1. rhombohedral Pb₂STe (#166): GGA-PBEsol volume 29.3 Å3/atom
2. tetragonal Pt₅HgP (#123), (001) plane strained biaxially by +3.6%: optB88-vdW density of states within about 0.2 eV of the Fermi energy 0.629 states/eV per atom
3. VN (P4/nmm), at 8 GPa: r²SCAN DOS(EF) 0.741 states/eV per atom, mean Fermi speed 4.602 10⁵ m/s
4. rhombohedral InGa₂AlSe₆ (#146), -3% strain along the [0001] axis, no transverse cell relaxation: GGA-PBEsol (remark: doubtful: the k-mesh, or the interpolation on it, may be too coarse) density of states within about 0.2 eV of the Fermi energy 0.010 states/eV per atom
5. orthorhombic Cs₂Pd₂PtS₄ (#69): GGA-PBEsol (remark: doubtful) hole conductivity effective mass (directional harmonic mean) 3.292 mₑ
6. tetragonal MgPbO₂ (#99): rev-vdW-DF2 min. optical phonon freq. at Γ (imag. as negative) 179.8 cm-1
7. monoclinic HfPtSe₄ (#10), +2% biaxial strain in (100), no Poisson relaxation: PBE+D3(BJ) mean NN distance 2.584 angstrom, minimum first-shell coordination distance d_min of Hf 2.667 angstrom, longest Hf–neighbour distance in the first coordination sphere 2.687 angstrom
8. thorianite (ThO₂), (001) plane strained biaxially by -2%: r²SCAN static dielectric constant ε0 18.8; vs measured: unstrained ThO2 (Fm-3m): static permittivity 18.9 (low-frequency dielectric measurement)
9. tetragonal KNaAl₂Te₄ (#97): vdW-DF-cx elastic stiffness constant C33 72.50 GPa, elastic stiffness constant C44 15.51 GPa, Poisson's ratio (Voigt–Reuss–Hill average) 0.248, vL (polycrystal) 3.224 km/s, transverse wave speed cT in a polycrystalline solid 1.866 km/s, Debye temperature from elastic constants 197.6 K
10. orthorhombic Hf₃WO₈ (#47): MACE-MPA-0 (machine-learned potential) volume 10.8 Å3/atom
11. cubic BaTiO3 (Pm-3m), +2% biaxial strain in the (001) plane: GGA-PBE CBM effective mass 0.63 mₑ; vs measured: unstrained BaTiO3 (P4mm): electron mass 6.5 m_e
12. PtCu (P-6m2): r²SCAN enthalpy of formation -0.16 eV atom⁻¹